Compound	Space group	System	Theory	Volume per atom [Å3/atom]	experimental value
wurtzite AlN	P63mc	-0.5% biaxial strain in the (0001) plane	r²SCAN+D3(BJ)	10.3	unstrained AlN (P63mc): volume = 10.43 Å³/atom (diffraction)
SnGeSi6	R3m	+1.2% biaxial strain in the (0001) plane	DFT-PBE	22.9	-
anatase-type ZrO2	-	-	rigid-ion Morse (force field)	14.2	ZrO2 (P21/c): volume = 11.88 Å³/atom (diffraction)
cubic K3W4S12	Im-3m	external pressure of 8 GPa	DFT (r2SCAN)	20.7	-
Co4NiSi10	C2/m	-	PET-OMat-S (machine-learned potential)	12.8	-
rhombohedral Bi8Te9	R-3m	+1.5% isotropic strain within the (0001) plane	GFN1-xTB (tight binding)	31.0	unstrained Bi8Te9 (R-3m): volume = 34.02 Å³/atom (diffraction)
monoclinic SnPtS2Se2	Pm	external pressure of 8 GPa	PET-OMat-S+D3(BJ) (machine-learned potential)	18.8	-
Mo2O3S3	Cmm2	-	r²SCAN+rVV10	21.9	-
Ba4PbHf5O15	P4/mmm	-	DFT-PBE	14.7	-
Ag	I4/mmm	-	DFT (r2SCAN)	17.5	Ag (Fm-3m): volume = 16.87 Å³/atom (diffraction)
tetragonal ordered Sn0.5Si0.5O2	P-421m	+1.5% isotropic strain within the (001) plane	MACE-MPA-0 (machine-learned potential)	10.4	-
monoclinic ordered Ga0.875Al0.125As0.75Sb0.25	Pm	-	DFT-PBEsol	24.2	-
TiSi2O6	C2	-	PET-OMAD-S (machine-learned potential)	14.9	-
monoclinic PtAu3Sn4	P2/m	-	DFT (LDA)	21.5	-
BaCu3O4	Cmmm	+1% biaxial strain in the (001) plane	DFT-PBE	15.7	unstrained BaCu3O4 (Cmmm): volume = 14.97 Å³/atom (diffraction)
rhombohedral ordered In0.5Ga0.25Al0.25Sb	R3m	-	DFT-PBEsol	31.8	-
Ti	Im-3m	-	revPBE	17.6	volume = 17.68 Å³/atom (298 K, diffraction)
monoclinic Sr3Zr3Co2Ni2	Cm	-	DFT-PBEsol	22.8	-
orthorhombic YNiPb3	Cmmm	-	LAK	27.9	-
AgP2	P21/c	-	DFT-PBEsol	18.3	volume = 18.76 Å³/atom (diffraction)
fcc Pd	-	-	DFT-PBE	15.3	volume = 14.71 Å³/atom (diffraction)
monoclinic Al6AsSb5	Cm	-	PBE+D3	28.7	-
cubic CoFe	Pm-3m	uniaxially strained by +2% along [111]	EAM (force field)	11.5	unstrained CoFe (Pm-3m): volume = 11.66 Å³/atom (diffraction)
tetragonal YSn2Pb	P4/mmm	-	DFT-PBE	27.4	-
tetragonal HfNbSiGeO8	I-4m2	-	DFT (LDA)	10.8	-
trigonal Hf2ZrSe6	P-31m	external pressure of 1.5 GPa	r²SCAN+rVV10	24.3	-
AlB3N2P2	P3m1	-	DFT (LDA)	9.7	-
MnO2	P42nm	at 8 GPa	DFT (r2SCAN)	8.9	MnO2 (P42/mnm) at ambient pressure: volume = 9.26 Å³/atom (diffraction)
orthorhombic Hf2ZrSiO8	Pmm2	-	MACE-MPA-0 (machine-learned potential)	11.0	-
trigonal Zr2TiO6	P-3m1	external pressure of 12 GPa	rigid-ion Morse (force field)	10.3	-
tetragonal ZrTaAl2	P4/mmm	-	DFT-PBE	18.0	-
monoclinic ordered W0.5Mo0.5S2	Cm	-3.6% isotropic strain within the (100) plane	PET-OMAD-S+D3(BJ) (machine-learned potential)	15.4	-